DFT results

CoBi2Se4 (space group R-3m), two-dimensional crystal, thickness 1 layer; rev-vdW-DF2; magnetic moment 0.14 μB/atom
(110) CoAgCu2 surface (space group P4/mmm), 7.6 Å thick; DFT (PBE); magnetic moment 0.41 μB/atom
(110) Fe3Ni surface (space group Fm-3m), 4.0 Å thick; DFT (PBEsol); magnetic moment 2.26 μB/atom
(010) NbMnP surface (space group Pnma), 3.6 Å thick; r2SCAN meta-GGA; magnetic moment 0.61 μB/atom
L10 NiFe (space group P4/mmm), (101) surface, 4.1 Å film; DFT (PBEsol); magnetic moment 1.83 μB/atom
MnAu4 (space group I4/m); DFT-LDA; magnetic moment 0.81 μB/atom [measured: net moment 0.82 μB/atom (at 4 K, by SQUID magnetometry, on a polycrystal)]
BaCr2As2 (space group I4/mmm), (101) surface, 7.6 Å film; r2SCAN meta-GGA (remark: not the ground state); magnetic moment 0.73 μB/atom
Fe3Ni2 (space group C2/m); DFT (PBEsol); magnetic moment 1.74 μB/atom [measured: Fe0.6Ni0.4 (alloy, Fm-3m): saturation moment per atom 1.82 μB]